First-principles data

1. Ga₂Y [P6/mmm]: DFT (PBEsol) unit-cell edge length a 4.188 Å, cell parameter along the c axis 4.022 Å; vs observed: a = 4.197, c = 4.094 Å (polycrystal, powder X-ray diffraction)
2. GaInSSe [R3m], freestanding sheet, N = 3 layers: PBE0@PBE calculated electronic band gap 2.23 eV
3. Ga₂In₂K [I4/mmm], neutral potassium antisite on the indium site, 25-atom simulation cell, with respect to the elemental phases: PET-MAD-S 1.6 (machine-learned potential) E_f 1.15 eV
4. Mo₂W₃ [C2/m]: rev-vdW-DF2 DOS within ~0.2 eV of E_F 0.534 states/eV per atom